First-principles data

- KAgF₂ in I4₁/amd: r²SCAN calculated direct gap E_g^dir 2.48 eV
- CsMnSbSe3 in Cmc21: HSE calculated direct gap E_g^dir 1.27 eV
- AlSCl in Pca2₁: HSE calculated direct gap E_g^dir 5.76 eV
- Ca₃SbBO₃ in P6₃/mmc: HSE calculated direct gap E_g^dir 3.22 eV
- Rb3Cr4O12 in R3: r2SCAN+rVV10 calculated direct gap E_g^dir 2.06 eV
- half-Heusler TiCoSb: GGA-PBE calculated direct gap E_g^dir 1.72 eV
- RhPSe in P2₁3: r2SCAN+rVV10 calculated direct gap E_g^dir 1.68 eV
- LiLuO₂ in P2/m: PBE0 calculated direct gap E_g^dir 6.39 eV, calculated density 7.05 g/cc, formation energy ΔE_cp relative to the most competing phases 91 meV per atom
- BaLaAlTiO₆ in F-43m: HSE calculated direct gap E_g^dir 4.43 eV
- Li2Mo3N2S4 in Cm: HSE calculated direct gap E_g^dir 1.87 eV
- PtGa₂WO₆ in Cmmm: HSE calculated direct gap E_g^dir 0.89 eV
- BaPb₂I₆ in P-6m2: HSE06+D3 calculated direct gap E_g^dir 3.03 eV, calculated density 5.47 g/cc, formation energy ΔE_cp relative to the most competing phases 92 meV per atom
- YLF (LiYF₄): r2SCAN0 calculated direct gap E_g^dir 11.67 eV, calculated density 4.05 g/cc, formation energy ΔE_cp relative to the most competing phases -8 meV per atom [experimental value: band gap 10.48 eV, density 3.98 g/cm³ (scheelite)]
- GeSiH₂ in P2₁3: HSE calculated direct gap E_g^dir 3.76 eV
- LiYW₂O₈ in P2: HSE calculated direct gap E_g^dir 5.14 eV
- (PH₃F)(BF₄) in R3: HSE06+D3 calculated direct gap E_g^dir 8.80 eV, calculated density 2.05 g/cc
- Cs₂HgCdF₆ in Fm-3m: PBE0 calculated direct gap E_g^dir 4.45 eV, calculated density 6.09 g/cc
- Cs₂Na₂TeSe in P4mm: HSE calculated direct gap E_g^dir 2.90 eV
- ZnHfN₂ in P6₃mc: HSE calculated direct gap E_g^dir 3.76 eV
- CaMgTe₂ in Pna2₁: HSE calculated direct gap E_g^dir 2.75 eV
- BaInO₂Cl in P-6m2: HSE calculated direct gap E_g^dir 3.83 eV
- Cu₂TeS₃ in Cc: HSEsol calculated direct gap E_g^dir 1.96 eV, calculated electronic band gap E_g with SOC included 1.68 eV, calculated density 4.96 g/cc, formation energy ΔE_cp relative to the most competing phases 12 meV per atom
- K₂NaAlAs₂ in Ibam: HSE calculated direct gap E_g^dir 2.17 eV
- LiMnVO₄ in Cmcm: r²SCAN calculated direct gap E_g^dir 1.88 eV
- Tl2PrAg3Te4 in Pnma: HSE (remark: 4f levels left out) calculated direct gap E_g^dir 1.46 eV
- BaAs₂O₆ in P-31m: HSE calculated direct gap E_g^dir 5.76 eV
- CoIBr in I2₁2₁2₁: r2SCAN+U calculated direct gap E_g^dir 2.69 eV
- Li₄Si₃O₈ in I-4: HSE calculated direct gap E_g^dir 7.24 eV
- Li₄TiO₄ in I4₁/a: r²SCAN calculated direct gap E_g^dir 4.67 eV
- double perovskite La₂FeIrO₆: r²SCAN calculated direct gap E_g^dir 0.94 eV
- LaOBr in P4/nmm: r²SCAN calculated direct gap E_g^dir 4.29 eV [experimental value: band gap 5.35 eV (powder, diffuse reflectance)]
- Sr₂ZnO₂Cl₂ in I4/mmm: HSE calculated direct gap E_g^dir 5.07 eV